Computed values

crystal & space group & system & theory & mean atomic volume [Å³ per atom] & measured \\
\hline
ordered Mg$_{0.5}$Cd$_{0.5}$O & Pmmn, no. 59 & - & GGA-PBEsol & 11 & - \\
V$_5$MoN$_6$ & P$\bar{6}$2m, no. 189 & - & r²SCAN & 9 & - \\
Cd3Hg2SeTe4 & R3m & -2.4% biaxial strain in the (10-10) plane & r²SCAN & 33 & - \\
wurtzite AlAs & P6$_3$mc, no. 186 & +1.2% uniaxial strain along [0001] & AM05 & 23 & unstrained AlAs (F-43m): volume 22.67 Å³/atom (diffraction) \\
GeC$_2$N$_2$S$_2$ & P$\bar{1}$, no. 2 & - & rVV10 & 19 & - \\
Ta$_4$NbMoC$_3$ & P3m1, no. 156 & - & r²SCAN & 14 & - \\
In$_2$Ga$_2$PSb$_3$ & Cm, no. 8 & at 1.5 GPa & SevenNet-l3i5 (machine-learned potential) & 29 & - \\
Co3Ga2Ge2 & Immm & - & HSE03 & 13 & - \\
AgCu$_6$Ge & P$\bar{6}$m2, no. 187 & - & MACE-MPA-0 (machine-learned potential) & 13 & - \\
SrCd$_2$PtPb & I4mm, no. 107 & - & r²SCAN & 26 & - \\
ZrSn$_3$SSe$_7$ & P3m1, no. 156 & - & rVV10 & 26 & - \\
cubic perovskite BaFeO$_3$ & - & - & HSE06 & 12 & BaFeO3 (R3m): volume 13.08 Å³/atom (293 K, diffraction) \\
LiO & P4$_2$/mnm, no. 136 & - & LDA & 9 & LiO (P63/mmc): volume 8.37 Å³/atom (diffraction) \\
cubic SrRuO$_3$ & - & - & MACE-MPA-0 (machine-learned potential) & 13 & SrRuO3 (Pnma): volume 12.08 Å³/atom (diffraction) \\
Co$_2$ZnSn & Fm$\bar{3}$m, no. 225 & +1.6% biaxial strain in the (110) plane & GGA-PBEsol & 13 & - \\
ordered Sn$_{0.25}$Si$_{0.75}$ & P$\bar{4}$m2, no. 115 & at 0.5 GPa & MS0 & 23 & - \\
Sr2Cu3O5 & Cmmm & - & HISS+SOC & 13 & - \\
AlTe & R3m & - & r²SCAN+D3(BJ) & 31 & - \\
BaBiSbO$_6$ & P312, no. 149 & - & GGA-PBEsol & 17 & - \\
LuMg$_5$Pd$_3$Zn$_3$ & Imm2, no. 44 & - & HSE06 & 18 & - \\
SnPbGe$_3$Si$_3$ & Pm, no. 6 & +1.6% biaxial strain in the (001) plane & WC & 26 & - \\
KAgF$_6$ & R$\bar{3}$m, no. 166 & at 6 GPa & PET-MAD-S 1.6+D3(BJ) (machine-learned potential) & 13 & - \\
Mg$_2$PtAg & P4/mmm, no. 123 & - & HSE06 & 17 & - \\
ZrTa$_3$Si$_3$GeTe$_4$ & Cm, no. 8 & - & r²SCAN+D3(BJ) & 21 & - \\